DFT results

r2SCAN meta-GGA run on Pb₂SeTe [P4mm], (110) facet, 12.7-Å-thick slab finished: theoretical VBM–CBM gap = 1.1 eV [measured: bulk PbSe0.5Te0.5 (alloy, Fm-3m): band gap = 0.3 eV (300 K, optical gap)]
DFT-LDA run on BaCaF₂Cl₂ [P4mm], O_F, site fraction 1/8 finished: ΔE_sub = 3.9 eV
rVV10 run on GeSb₂Se₂Te₂ [R3m], Va_Sb× (next to 6 Se), 28-atom supercell finished: average outward displacement of the defect's nearest neighbors = 0.065 Å, maximum change in position of a host atom = 0.392 Å
DFT (PBE) run on hafnium titanium nitride HfTiN₂ [P6̄m2] finished: cell length a = 3.058 Å, lattice parameter c = 5.280 Å
r2SCAN meta-GGA run on YScSiO₅ [C2], Yᵢ×, 32-atom supercell finished: total spin moment per cell = 1 Bohr magnetons, maximum local spin moment = 0.381 Bohr magnetons
r2SCAN meta-GGA run on Ga₃AlN₂P₂ [P3m1] finished: formation energy per atom = -0.5 eV atom⁻¹
PET-OMat-S+D3(BJ) (machine-learned potential) run on Zr2N2ClBr [R3m] finished: elastic stiffness constant C44 = 7.20 GPa, isotropic Poisson ratio (VRH) = 0.307
DFT (PBEsol) run on lanthanum palladium antimonide LaPd₂Sb₂ [P4/nmm] finished: mean density of states in a window of roughly ±0.4 eV centred on EF = 0.403 states/eV per atom
DFT (PBE) run on NiFe intermetallic [P6̄m2], (112̄0) facet, 5.0-Å-thick slab finished: magnetic moment = 1.8 μ_B/atom
MACE-MPA-0 (machine-learned potential) run on La₂Ni₂In intermetallic [P4/mbm], (100) facet, 3.8-Å-thick slab finished: surface formation energy = 0.8 J m⁻²
DFT (PBE) run on TaTiRu₂ intermetallic [P4/mmm], (110) facet, 4.4-Å-thick slab finished: mean density of states in a window of roughly ±0.2 eV centred on EF = 0.805 states/eV per atom
revPBE run on ruthenium palladium silicide RuPdSi₄ [R3̄m], (112̄0) facet, 8.1-Å-thick slab (remark: doubtful: it includes the strain energy of another functional's geometry) finished: surface formation energy = 1.0 J m⁻²
r2SCAN meta-GGA run on InAl4Sb5 [R3m], (11-20) surface, 4.5 Å film (remark: doubtful: it includes the strain energy of another functional's geometry) finished: surface formation energy = 0.5 J m⁻²
r2SCAN meta-GGA run on Ti3VO8 [Cmmm], neutral Ti vacancy (site 1 of 2), 24-atom cell (remark: doubtful) finished: mean density of states in a window of roughly ±0.4 eV centred on EF = 0.246 states/eV per atom, near-EF spin polarization = -65.52 %
MACE-MPA-0 (machine-learned potential) run on thorium tungsten boride ThWB₄ [Cmmm], Mn_W, site fraction 1/4 finished: ΔE_sub = -0.3 eV
DFT (PBE) run on BeGeAs2 [R3m], (11-20) surface, 5.8 Å film finished: surface formation energy = 0.7 J m⁻²
DFT (PBE) run on δ′-NbN [P6₃/mmc], Bi_Nb, site fraction 1/18 finished: ΔE_sub = 6.3 eV
vdW-DF-cx run on barium niobium titanium oxide Ba₂NbTiO₆ [P4/mmm], Va_O× (next to 1 Nb and 1 Ti), 30-atom supercell finished: mean density of states in a window of roughly ±0.4 eV centred on EF = 0.306 states/eV per atom
DFT (PBE) run on NiCu5 [P2/m], (001) surface, 6.2 Å film finished: average distance from each atom to its closest neighbor = 2.524 Å, film thickness t from the outermost nuclear positions = 4.133 Å, shortest nearest-neighbor distance = 2.515 Å
revPBE+D3 run on MgZn5Se6 [Pmm2], neutral Zn vacancy (site 1 of 3), 24-atom cell (remark: doubtful: the moment doesn't fit the electron count, so bands are partly filled on this k-mesh) finished: total spin moment per cell = 1.065 Bohr magnetons, maximum local spin moment = 0.275 Bohr magnetons
PBE+D3(BJ) run on TaWS4 [C2/m] finished: cell length a = 24.58 Å, unit-cell parameter b = 3.233 Å, lattice parameter c = 5.607 Å, mass per unit volume = 7.546 g/cc, average distance from each atom to its closest neighbor = 2.423 Å, β (conventional cell) = 103.1 deg
r2SCAN meta-GGA run on Sc3AlN4 [P-43m], neutral Al-on-Sc antisite, 32-atom cell finished: average outward displacement of the defect's nearest neighbors = -0.152 Å, maximum change in position of a host atom = 0.152 Å
DFT (PBE) run on Zn₆SSe₅ [Cm], (010) facet, 12.1-Å-thick slab finished: surface formation energy = 0.3 J m⁻²
MS2 run on TaWSSe₃ [P3m1], Va_Se× (site 1 of 3), 24-atom supercell, referenced to the pure elements (remark: doubtful: it includes the strain energy of another functional's geometry) finished: defect formation enthalpy ΔHf = 2.5 eV